{"compound": "Ge1 Pd2 Si1", "space_group": "P21, monoclinic", "method": "PET-MAD-S 1.6 (machine-learned potential)", "volume [Å³/atom]": 15.3}
{"compound": "Ga2 S1 Se1", "space_group": "Cm, monoclinic", "method": "PBE+D3(BJ)", "volume [Å³/atom]": 23.0}
{"compound": "Hf1 S8 Sn2 Zr1", "space_group": "C222, orthorhombic", "method": "GGA-PBE", "volume [Å³/atom]": 26.3}
{"compound": "Cs2 Pd3 S4", "space_group": "Fmmm, orthorhombic", "method": "optB88-vdW", "volume [Å³/atom]": 26.8, "measured": "Cs2 Pd3 S4 (C2/m): volume 25.94 Å³/atom (diffraction)"}
{"compound": "Sn2SiC", "space_group": "Pmn21", "method": "PET-OMat-S (machine-learned potential)", "volume [Å³/atom]": 19.4}
{"compound": "Ca1 Ga2", "space_group": "P63/mmc, hexagonal", "method": "r²SCAN", "volume [Å³/atom]": 21.0}
{"compound": "Ge2 O6 Ti1", "space_group": "C2, monoclinic", "method": "GGA-PBEsol", "volume [Å³/atom]": 15.2}
{"compound": "Al2 Ni1 Ru1", "space_group": "P4/mmm, tetragonal", "method": "MACE-MPA-0 (machine-learned potential)", "volume [Å³/atom]": 12.9}